formula & symmetry & case & method & calculated min. direct gap [eV] & lab value \\
\hline
tantalum pentoxide & Cmmm, No. 65 & ε$_{biax}$ = +2% in the (001) plane & optB88-vdW & 2.944 & unstrained Ta2O5 (Amm2): band gap = 4.0 eV (powder, diffuse reflectance) \\
ordered Si$_{0.5}$Ge$_{0.5}$ & P4$_3$22, No. 95 & uniaxially strained by -1.2% along [001] & HSEsol & 0.784 & - \\
Zn$_2$BeCdO$_4$ & I$\bar{4}$2m, No. 121 & - & LDA & 1.051 & - \\
HgScRbBr$_6$ & P312, No. 149 & - & N12-SX & 3.090 & - \\
YRhTe & F-43m & -2.4% biaxial strain in the (111) plane & HSE06 & 0.851 & - \\
moissanite-6H (silicon carbide) & - & under 5 GPa & DD-RSH-CAM & 4.399 & SiC (3C, F-43m) at ambient pressure: smallest direct gap = 6.0 eV (298 K) \\
NbTaMg$_4$N$_6$ & Cm, No. 8 & ε$_{biax}$ = +0.8% in the (100) plane & PBEsol & 2.919 & - \\
Cd$_2$Mg$_2$Se$_2$TeS & P1, No. 1 & - & PBEsol & 1.419 & - \\
Sc$_4$Te$_3$SeS$_3$ & C2, No. 5 & - & HSE06 & 1.740 & - \\
Pb4CdSTe4 & R-3m & +1.6% biaxial strain in the (0001) plane & GW (G0W0 from r2SCAN) & 0.967 & - \\
Sc$_2$CuLiSe$_4$ & I$\bar{4}$2m, No. 121 & +3.6% [100]/[001] shear strain & HSE06 & 2.635 & - \\
SnZn$_2$SiAs$_4$ & I$\bar{4}$, No. 82 & - & HSE06 & 1.385 & - \\